Simulation summary

We ran PET-OMat-S (machine-learned potential) on orthorhombic SnSi9 (Imm2) and found that its heat of formation is 0.05 eV atom⁻¹.
When tetragonal HfTi2N3 (I4/mmm) is calculated with DFT (PBEsol) (remark: doubtful: it includes the strain energy of another functional's geometry), the heat of formation is -1.87 eV atom⁻¹.
When double perovskite Ba2YNbO6 (lattice parameters set to Ba2ScNbO6 values) is calculated with PET-OMat-S (machine-learned potential), the lowest Γ-point phonon frequency excluding acoustic modes (imaginary reported as negative) is -106.8 cm^-1.
We ran DFT (PBE) on Hf3ZrO8 (P-4m2) (+1.5% uniaxial strain along [100], other dimensions held) and found that its strain energy is 2.492 meV per atom and its uniaxial stress σ (positive in tension) is 5.106 GPa.
We ran DFT (PBE) on trigonal TaSi5C5Sn (P3) ([11-20] axis strained uniaxially by +1.5%) and found that its density of states within about 0.4 eV of the Fermi energy is 0.234 states/eV per atom, its strain energy is 1.669 meV per atom and its uniaxial stress σ (positive in tension) is 2.880 GPa.
We ran DFT (PBE) on orthorhombic ZrTiSe4 (Cmmm) and found that its heat of formation is -1.08 eV atom⁻¹.
We ran MACE-MPA-0 (machine-learned potential) on tetragonal SrCaTi2O6 (I-42m) (sheared by +4.5% between the [100] and [001] axes) and found that its lowest Γ-point phonon frequency excluding acoustic modes (imaginary reported as negative) is -53.60 cm^-1.
When metacinnabar (HgS) is calculated with hybrid DFT (HSE06), the calculated min. direct gap is 0.423 eV. Measurements on HgS (F-43m) find an optical gap of 0.54 eV (film, absorption edge from transmission and reflection).